Calculated properties

RbAu2Br3 (space group Cmcm) was studied in HSE06@PBE, where its calculated lowest direct band-gap energy E$_{dir}$ equals 2.326 eV.

Sr$_2$CaO$_3$ (space group P$\bar{3}$m1) was studied in WC+SOC, where its CBM effective mass equals 0.53 mₑ.

TaMoS$_4$ (space group P$\bar{6}$m2) was studied in SCAN (remark: doubtful: it includes the strain energy of another functional's geometry), where its formation energy from the elements equals -1.1 eV atom⁻¹.

RbGa3C5 (space group Amm2) was studied in DFT (PBEsol), where its average volume per atom equals 23 A^3/atom.

In experiments on SrO (Fm-3m), the volume is 14.99 Å³/atom (diffraction). B1 SrO was studied in r²SCAN+D3(BJ), where its average volume per atom equals 17 A^3/atom.

When AlAs (F-43m) is measured, the smallest direct gap is 3.13 eV (Gamma-Gamma). Within r²SCAN+D3(BJ), wurtzite AlAs is found to have a calculated lowest direct band-gap energy E$_{dir}$ of 2.346 eV.

La$_2$ScAlO$_6$ (space group Fm$\bar{3}$m) was studied in MACE-MPA-0 (machine-learned potential), where its formation energy from the elements equals -3.5 eV atom⁻¹.

ordered W$_{0.5}$Mo$_{0.5}$Se$_2$ (space group P$\bar{3}$m1) was studied in PBE+D3(BJ), where its average volume per atom equals 20 A^3/atom.

Pb$_{13}$Si$_3$ (space group P3m1) was studied in DFT (r2SCAN) (remark: doubtful: it includes the strain energy of another functional's geometry), where its formation energy from the elements equals 0.3 eV atom⁻¹.

In the lab, Hf0.5Ti0.5O2 (orthorhombic, Pbcn) shows an optical gap of 3.42 eV (film, as deposited, indirect allowed transition, XPS Hf:Ti 0.48:0.52, optical absorption). Within RPBE, ordered Hf$_{0.5}$Ti$_{0.5}$O$_2$ (space group I$\bar{4}$m2) is found to have a calculated band-gap energy of 2.2 eV.

Within DFT (r2SCAN), K$_3$ClI$_2$ (space group P$\bar{3}$m1) ((11$\bar{2}$0) in-plane biaxial strain of +2.4%) is found to have an average volume per atom of 41 A^3/atom.

Within PET-OMat-S (machine-learned potential), TiGe3 (space group Pm-3n) is found to have a lowest zone-center optical phonon frequency (negative if imaginary) of 27.11 cm^-1.